Calculations on Fe₄Ti₃Si (No. 229) (at 5 gigapascals) with PET-OMat-S (machine-learned potential) yield a V/N of 12 A^3/atom.
Calculations on Nb₂Co₃NiSi₄ (No. 115) with PET-OMat-S (machine-learned potential) yield a V/N of 13 A^3/atom.
With DFT (PBEsol), we obtain for Cd₅Cu (No. 65) (at 4 gigapascals) a V/N of 18 A^3/atom.
With WC, we obtain for α-AgGaO2 (R-3m) a V/N of 12 A^3/atom. Experimentally, AgGaO2 (Pna21) has a volume of 13.59 Å³/atom (293 K, diffraction).
Calculations on CoPdNi (No. 44) (ε_biax = -1.6% in the (001) plane) with MACE-MPA-0 (machine-learned potential) yield a V/N of 12 A^3/atom.
Calculations on C₄H₂₀B₄Cl₂N₂O₆ (No. 2) with r²SCAN+D3(BJ) yield a V/N of 9 A^3/atom.
With r2SCAN meta-GGA, we obtain for ScAlN₂ (No. 29) a V/N of 12 A^3/atom.
With HSE06 hybrid DFT, we obtain for Ti₃In (No. 123) a V/N of 18 A^3/atom.
With DFT (PBEsol), we obtain for AuZnGa₂ (No. 63) a V/N of 17 A^3/atom.
With GFN1-xTB (tight binding), we obtain for InBi₄Se₇ (No. 164) (ε_biax = +2% in the (0001) plane) a V/N of 26 A^3/atom.
Calculations on CaLu₂O₄ (No. 227) with DFT (PBEsol) yield a V/N of 15 A^3/atom. In experiments on CaLu2O4 (Pnma), the volume is 13.29 Å³/atom (diffraction).
Calculations on Ti6AlGa2N3 (C2/m) with DFT (PBEsol) yield a V/N of 13 A^3/atom.
With DFT (PBEsol), we obtain for Pb2MgZnS4 (Pm) a V/N of 26 A^3/atom.
Calculations on C6H4Br2O2Se (Pc) (at 1 GPa) with r²SCAN+D3(BJ) yield a V/N of 13 A^3/atom. Measurements on C6H4Br2O2Se (Pc) at ambient pressure find a volume of 13.96 Å³/atom (120 K, diffraction).
With r2SCAN meta-GGA, we obtain for thallium(I) telluride (No. 164) a V/N of 36 A^3/atom. Measurements on Tl2Te (C2/c) find a volume of 32.68 Å³/atom (293 K, diffraction).
With rev-vdW-DF2, we obtain for platinum carbide (No. 166) a V/N of 12 A^3/atom.
Calculations on tetragonal palladium(II) fluoride (starting from the rutile prototype) with rSCAN yield a V/N of 13 A^3/atom. In experiments on PdF2 (P42/mnm), the volume is 13.87 Å³/atom (diffraction).
Calculations on Rh₄CuNiAl₆ (No. 12) with MACE-MPA-0 (machine-learned potential) yield a V/N of 13 A^3/atom.
Calculations on Li₃AgLu₄S₈ (No. 164) with optPBE-vdW yield a V/N of 20 A^3/atom.
With r²SCAN+D3(BJ), we obtain for C3H3BrN2S3 (P21/m) a V/N of 16 A^3/atom.
With r²SCAN+D3(BJ)-ATM, we obtain for AgZnGaSe₃ (No. 8) (+1.5% uniaxial deformation along [010]) a V/N of 24 A^3/atom.
With EAM (force field), we obtain for Ti₅MoCo₄ (No. 123) a V/N of 15 A^3/atom.
With r2SCAN meta-GGA, we obtain for Li₆PO₅Br (No. 216) a V/N of 11 A^3/atom.
With HISS, we obtain for Ti6IrBi (Pm-3) (at 3 GPa) a V/N of 16 A^3/atom.